Simulation summary

crystal  symmetry  system  expt.  functional  remark  result
TiSiC2  P63mc, #186  biaxial ε∥ = +0.8%, (11-20) plane  -  DFT-PBE  -  lowest ω_opt(Γ) (< 0 if imaginary) 80.47 1/cm
BaPbPBr  Pmm2, #25  -  -  DFT-r2SCAN  -  volume 44.7 Å³/atom
InFeO3  R-3  -  -  DFT-PBEsol  doubtful: it includes the strain energy of another functional's geometry  formation enthalpy -1.53 eV atom⁻¹
nickel dibromide (NiBr2)  R-3m, #166  at 3 GPa  NiBr2 (R-3m) at ambient pressure: ordered moment 2 μB (for Ni)  rev-vdW-DF2  -  max. atomic spin moment ms 1.331 Bohr magnetons
MnFeB8 (manganese iron boride)  P2/m, #10  -3% [001] uniaxial strain, lateral dimensions fixed  -  PET-OMat-S (machine-learned potential)  -  strain energy per atom 17.08 meV/atom; stress along the uniaxial loading direction (positive for tension) -26.37 GPa
Hf2N2Se  P-3m1, #164  using the Hf2N2S cell parameters  -  DFT-HSE06  -  calculated band gap Eg 1.42 eV
chromium silicon tritelluride (CrSiTe3)  -  2D slab  -  HSE03  -  E_vac − E_CBM 4.17 eV
copper metastannate (CuSnO3)  R-3, #148  -  -  DFT-PBEsol  -  formation enthalpy -1.16 eV atom⁻¹
zirconium monosilicide (ZrSi)  P63/mmc, #194  -  ZrSi (phase not stated): band gap 0 eV (metallic, no gap)  DFT-PBEsol  -  calculated band gap Eg 0.00 eV
Hf2ZrTiO8  Cm  +3% uniaxial strain along [001]  -  PET-OMat-S (machine-learned potential)  -  volume 13.8 Å³/atom
barium titanium oxide (BaTiO3)  Amm2, #38  +1.5% equibiaxial strain in (001), other strain components zero  -  SevenNet-l3i5 (machine-learned potential)  -  strain energy per atom 5.724 meV/atom; mean biaxial stress (tension positive) 4.340 GPa
L12 TiNi3  -  -  -  DFT-PBEsol  -  bulk modulus B0 214 GPa
ZrTa2N3 (zirconium tantalum nitride)  C2/m, #12  at 2.5 GPa  -  optB88-vdW  -  DOS within ~0.4 eV of EF 0.386 states/eV per atom
CsPt2Se3  R-3m  -0.5% biaxial strain in the (0001) plane  -  PET-OMAD-S+D3(BJ) (machine-learned potential)  -  volume 25.7 Å³/atom
IF3  Cmc21  -  -  WC  -  direction-averaged hole mass mh (harmonic mean) 1.449 m_e
K2AgInCl6  Fm-3m  -  -  DFT-PBE  -  calculated direct gap Eg,dir 0.871 eV
ZrNb5N6 (zirconium niobium nitride)  Cmmm, #65  at 12 GPa  -  DFT-r2SCAN  -  volume 10.6 Å³/atom
GeSi7C8  P3m1  -  -  WC  -  conduction-band effective mass 0.36 m_e
Mg-Pd-Zn compound Mg2PdZn  P4/mmm, #123  -0.5% uniaxial deformation along [001]  -  revPBE  without LO-TO splitting  top zone-centre optical mode 274 1/cm
Hf2ZrSnO8 (hafnium zirconium tin oxide)  Pm, #6  -  -  SevenNet-l3i5 (machine-learned potential)  -  isotropic shear modulus μ (Hill approximation) 59.12 GPa; VRH Young's modulus 155.5 GPa; Poisson's ratio (Voigt–Reuss–Hill average) 0.315; polycrystalline longitudinal sound velocity 5.240 km s⁻¹; transverse acoustic velocity vT in polycrystalline form 2.721 km s⁻¹; Debye temperature from elastic constants 395.5 K
SnSi5C6  P31m, #157  -  -  PET-OMat-S (machine-learned potential)  -  lowest ω_opt(Γ) (< 0 if imaginary) 189.5 1/cm
Si7C3  R3m  +0.75% biaxial strain in the (0001) plane  -  PET-OMAD-S (machine-learned potential)  -  volume 13.5 Å³/atom
Co-Pt-Ni-Al compound CoPt2NiAl4  Amm2, #38  -  -  DFT-PBE  -  DOS within ~0.2 eV of EF 0.450 states/eV per atom
ordered Ge0.25Si0.75O2  Immm, #71  +1.5% shear deformation between [010] and [001]  -  DFT-HSE06  -  calculated direct gap Eg,dir 5.430 eV